Simulation summary

With DFT-r2SCAN, we obtain for corundum-type titanium sesquioxide a magnetization M of 0.00 μ_B/atom.
With DFT-r2SCAN, we obtain for NiIrSi [F-43m, No. 216] a V/N of 13.4 Å³/atom.
With DFT-r2SCAN, we obtain for SrRh6As4 [P-6m2] a compression modulus of 179 GPa.
With r2SCAN+rVV10, we obtain for Bi2O2(TeO3) [Aem2, No. 39] a V/N of 16.3 Å³/atom. As measured, it has a volume of 16.48 Å³/atom (diffraction).
Calculations on Mo6RhGa [Pm-3, No. 200] with DFT-r2SCAN yield a D_calc of 10.26 g cm⁻³, an energy above the lowest-energy combination of other phases of 104 meV atom⁻¹, an E_coh per atom of 5.34 eV per atom and a density of states at the Fermi level of 0.90 per eV per atom.
With DFT-r2SCAN, we obtain for Sc2Pt (1 0 2) [Pnma, No. 62] a surface formation energy of 1.43 J/m^2.
With r2SCAN+U, we obtain for AlTi15O32 [C2, No. 5] (remark: the magnetic order is undecided) a site magnetic moment (max.) of 0.33 μ_B, a J_s of 0.02 T and a ferromagnetic stabilization energy relative to the lowest competing magnetic order of 0.0 meV per magnetic atom.
Calculations on Na5InC12(BH4)2 [P2_1/m, No. 11] with r2SCAN+rVV10 yield a compression modulus of 60 GPa.